Calculated properties

Experimentally, Tl4PbTe3 (I4/mcm) has a band gap of 0.19 eV (tetragonal, single crystal, ellipsometry / UV-vis diffuse reflectance). With PBE0, we obtain for Tl4PbTe3 (I4/mcm) (geometry optimized at the r²SCAN+rVV10 level) a calculated direct gap E_g^dir of 0.90 eV.
Measurements on SiS2 (Ibam) find a formation enthalpy of -250.6 kJ/mol, or -0.8658 eV/atom (298 K). Calculations on orthorhombic SiS2 (Ibam) with r2SCAN yield a formation energy of -0.76 eV atom⁻¹.
In experiments on TiFe (Pm-3m), the volume is 13.18 Å³/atom (diffraction). With vdW-DF2, we obtain for TiFe (Pm-3m) a V/N of 13.5 Å³/atom.
When Li2MoO3(TeO3) (P21/c) is measured, the volume is 12.17 Å³/atom (293 K, diffraction). With PBE0, we obtain for Li2MoO3(TeO3) (P21/c) a V/N of 12.3 Å³/atom.
With BLYP, we obtain for monoclinic InTaO4 a calculated bandgap energy of 3.37 eV.
Calculations on MoBr3 (Pmmn) with LDA yield a spin moment of molybdenum of 0.00 μ_B.
Measurements on Mn3O4 (I41/amd) find a bulk modulus of 137 GPa (hausmannite, powder, isothermal, pressure derivative assumed 4, static compression). With LAK, Reuss's bound, as under hydrostatic pressure, we obtain for hausmannite (Mn3O4) a bulk elastic modulus of 135 GPa.
When ErAu2 (I4/mmm) is measured, the volume is 19.94 Å³/atom (diffraction). Calculations on ErAu2 (I4/mmm) with PET-OMat (a learned potential that was trained on PBE), at its own relaxed structure and not DFT's yield a V/N of 20.7 Å³/atom.
Measurements on MoSe2 (P63/mmc) find a bulk modulus of 45.7 GPa. Calculations on 2H-MoSe2 with LAK, Reuss's bound, as under hydrostatic pressure yield a bulk elastic modulus of 27 GPa.
With HSEsol, we obtain for C15 TaCo2 (Fd-3m) (remark: in its own antiferromagnetic order) a magnetic moment per atom of 0.00 Bohr magnetons per atom.
Measurements on CuF2 (P21/c) find a volume of 11.45 Å³/atom (diffraction). With LAK, we obtain for monoclinic CuF2 (P21/c) a V/N of 11.7 Å³/atom.
Experiment gives CrAs (Pnma) a = 5.741, b = 3.486, c = 6.222 Å (diffraction, on the paper's own axes). Calculations on orthorhombic CrAs with optB88-vdW yield a unit-cell parameter a of 5.610 Å, a lattice constant b of 3.649 Å and a c-axis length of 6.186 Å.
Experimentally, CoSb3 (Im-3) has a bulk modulus of 93 GPa (skutterudite). Calculations on CoSb3 (Im-3) with LDA yield a bulk elastic modulus of 103 GPa.
Calculations on monoclinic MoO2 (P21/c) with r2SCANh yield a calculated bandgap energy of 0.00 eV.
With rVV10, we obtain for Sm2Ti2O5S2 (I4/mmm) a formation energy of -3.05 eV atom⁻¹.
With LC-ωPBE, we obtain for stannite-type Cu2CoSnS4 (structure relaxed at the r²SCAN level) a calculated direct gap E_g^dir of 6.33 eV.
As measured, EuTe (Fm-3m) has a zone-centre TO phonon of 102.3 cm⁻¹ (IR measurements). Calculations on rock salt EuTe (Fm-3m) with PBE+D3 yield a ν_TO(Γ) of 122 cm-1.
Calculations on brucite Mg(OH)2 (P-3m1) with r2SCAN0 (remark: the highest of several in any direction) yield a zone-center LO phonon frequency of 3978 cm-1.
Calculations on Tl2BiP2S7 (C2/c) with SCAN yield a formation energy of -0.44 eV atom⁻¹.
With r2SCAN0, we obtain for Ca2Ta2O7 (C2) a unit-cell parameter a of 12.664 Å, a lattice constant b of 7.347 Å, a c-axis length of 42.335 Å and a unit-cell angle β of 95.72 deg.
With PBE0, we obtain for Tl4CdI6 (P4/mnc) a formation energy of -0.75 eV atom⁻¹.
In experiments on AgI (F-43m), the volume is 34.31 Å³/atom (diffraction). With PBE0, we obtain for AgI (F-43m) a V/N of 36.3 Å³/atom.
Experimentally, Fe3Al (Fm-3m) has a Young's modulus of 141 GPa, a C11 of 179 GPa (sound velocities) and a C12 of 131 GPa (sound velocities). With vdW-DF-cx, we obtain for Fe3Al (Fm-3m) an aggregate shear modulus of 84.8 GPa, an E (polycrystalline average) of 222 GPa, an isotropic Poisson's ratio of 0.306, a single-crystal elastic constant C11 of 236 GPa, a single-crystal elastic constant C12 of 168 GPa and a single-crystal elastic constant C13 of 168 GPa.
Calculations on Nb4AlC3 MAX phase with rVV10 yield a formation energy of -0.51 eV atom⁻¹.
In the lab, Ca3Cr2Si3O12 (Ia-3d) shows a shear modulus of 92 GPa (uvarovite, garnet, single crystal, 298 K), a C11 of 304 GPa (uvarovite, garnet, single crystal, 298 K) and a C12 of 91 GPa (uvarovite, garnet, single crystal, 298 K). With SCAN, we obtain for Ca3Cr2Si3O12 (Ia-3d) an aggregate shear modulus of 97.1 GPa, an E (polycrystalline average) of 243 GPa, an isotropic Poisson's ratio of 0.253, a single-crystal elastic constant C11 of 316 GPa, a single-crystal elastic constant C12 of 88.4 GPa and a single-crystal elastic constant C13 of 88.4 GPa.
In the lab, Y2Fe14B (P42/mnm) shows a volume of 13.54 Å³/atom (diffraction). With r2SCAN+D3, we obtain for Y2Fe14B (P42/mnm) a V/N of 13.3 Å³/atom.
Measurements on KMgF3 (Pm-3m) find a = 4.003 Å (parascandolaite). With revPBE, we obtain for perovskite KMgF3 (Pm-3m) a unit-cell parameter a of 4.121 Å.
With r2SCANh, we obtain for K3B6O10Br (R3m) (structure relaxed at the r²SCAN level) a calculated bandgap energy of 6.63 eV.
In experiments on Cr3C2 (Pnma), the volume is 8.98 Å³/atom (diffraction). Calculations on Cr3C2 (Pnma) with PET-OMat (a learned potential that was trained on PBE), at its own relaxed structure and not DFT's yield a V/N of 8.7 Å³/atom.
Calculations on Re2Al (I4/mmm) with r2SCAN yield a formation energy of -0.31 eV atom⁻¹.
With r2SCAN+D4, we obtain for Ce15B8N25 (R-3c) a calculated bandgap energy of 0.00 eV.
With HISS, we obtain for CdSb (Pbca) (on the r2SCAN+rVV10 structure) a calculated direct gap E_g^dir of 1.04 eV.